r²SCAN run on Sn₂FeBa₃O₉ [P3̄m1], -0.8% uniaxial strain along [11-20] finished: lattice constant a = 5.764 angstrom, lattice constant c = 7.078 angstrom, theoretical density = 6.965 g/cc, nearest-neighbor distance averaged over all atoms = 2.169 angstrom, distance from iron to the closest atom in its first coordination shell = 1.953 angstrom, first-shell Fe bond distance (max.) = 2.009 angstrom
LAK run on rhombohedral B₁₃N₂ finished: calculated bandgap energy = 0.00 eV
HSE06 run on InSrPbSbO₆ [F4̄3m] finished: volume per atom = 13.6 A^3/atom
HSE06 run on Nb4CrMoB4 [P4/m] finished: volume per atom = 11.7 A^3/atom
r²SCAN run on AlNaS₂ [P3̄m1] finished: electron band mass = 0.48 m_e
PBEsol run on MoLa₆O₁₂ [R3̄] (remark: doubtful) finished: electron band mass = 4.79 m_e
r²SCAN run on NaAg3HfS4 [Imm2] finished: volume per atom = 26.4 A^3/atom
r²SCAN run on Hf3GeO8 [I-42m] finished: volume per atom = 10.8 A^3/atom
LDA (VWN) run on SnAuBa [P6₃/mmc] finished: calculated bandgap energy = 0.00 eV
vdW-DF-cx run on WRu3NiSi5 [P4mm] finished: near-Fermi-level density of states (DOS, window half-width ≈ 0.2 eV) = 0.455 states/eV per atom
HSE06 run on Ba2GaO4 [I4/mmm] finished: E_form = -2.08 eV atom⁻¹
sX-LDA run on C₈H₁₈N₂O₄ [C2/m] finished: calculated lowest direct band-gap energy E_dir = 6.825 eV
PBEsol run on Hf₂CSb [P6₃/mmc] finished: compression modulus = 154 GPa
r²SCAN run on FeCs₂BrF₆ [I4/mmm], -1.2% uniaxial strain along [110] finished: volume per atom = 19.8 A^3/atom
PBEsol run on SnZnMn₆ [Pm], at 8 GPa finished: near-Fermi-level density of states (DOS, window half-width ≈ 0.2 eV) = 1.155 states/eV per atom, spin polarisation near the Fermi level = -12.83 %, maximum site-projected spin moment = 2.068 μ_B
PBEsol run on FeLaO₃ [P4/mbm] (remark: doubtful) finished: E_form = -2.49 eV atom⁻¹; vs experiment: FeLaO3 (Pnma): formation enthalpy = -1351 kJ/mol, or -2.801 eV/atom (compiled experimental thermochemistry)
HSE06 run on cubic perovskite SrNbO3 [Pm-3m] finished: calculated bandgap energy = 0.00 eV
PBEsol run on SnMoV₂ [Ama2], -0.75% biaxial strain in the (010) plane finished: calculated bandgap energy = 0.00 eV
PBEsol run on Au3AgSn3 [Cm], on the lattice of Ni3AgSn3 finished: nearest-neighbor distance averaged over all atoms = 2.549 angstrom, average first-shell bond length around the Au site = 2.677 angstrom
HSE06+BSE run on AgKC₂N₂ [R3̄m], -1% uniaxial strain along [1-100] finished: lowest direct exciton binding energy = 1.640 eV, photon energy of the first optically allowed exciton resonance = 3.102 eV, BSE refractive index at 589 nm = 1.814; vs experiment: unstrained AgKC2N2 (P-31c): refractive index = 1.602 (powder, at 589 nm, along c, grain immersion in index oils)
TM run on TlSe-type In₀.₅Ga₀.₅Te, +1% uniaxial strain along [100] finished: volume per atom = 28.3 A^3/atom
PBEsol run on Mg₂SiS₄ [P3̄m1] finished: volume per atom = 19.7 A^3/atom
PBEsol run on CuPt₄CoRu₂ [P4/mmm], -1.5% biaxial strain in the (001) plane, other dimensions held finished: average in-plane stress (σ_xx + σ_yy)/2 (tensile > 0) = -10.11 GPa
HSE06 run on Pb2HfSnO6 [P4/mmm] finished: calculated bandgap energy = 3.65 eV
PBEsol run on Al₄Co₅Ru [P4/mmm], at 5 GPa finished: R(589 nm) = 58.79 %, n(193 nm) = 1.952, extinction coefficient at 193 nm = 1.955
MN15-L run on CoNi4Al5 [P3m1], -3.6% biaxial strain in the (0001) plane finished: net magnetic moment μ = 0.26 μ_B/atom
PBE0@PBE run on ordered Mg₀.₅Cd₀.₅Se [P3m1] finished: calculated lowest direct band-gap energy E_dir = 2.938 eV
HSEsol run on Co4NiCu [P-6] finished: net magnetic moment μ = 1.44 μ_B/atom
optB88-vdW run on Ni₂YB₂ [Fddd] finished: near-Fermi-level density of states (DOS, window half-width ≈ 0.2 eV) = 0.556 states/eV per atom
HSE06 run on TaTi₃Se₈ [P3̄m1] finished: near-Fermi-level density of states (DOS, window half-width ≈ 0.4 eV) = 0.257 states/eV per atom
PBEsol+DMFT run on MoS₂ [R3̄m] finished: largest long-lived d-shell local moment in the paramagnetic state = 0.124 μ_B, highest instantaneous on-site magnetic moment of the d electrons = 1.762 μ_B, m*/m_band = 1.086
r²SCAN run on CuRhCa₃ [P2₁/m], +1.6% biaxial strain in the (100) plane (remark: doubtful) finished: near-Fermi-level density of states (DOS, window half-width ≈ 0.2 eV) = 0.348 states/eV per atom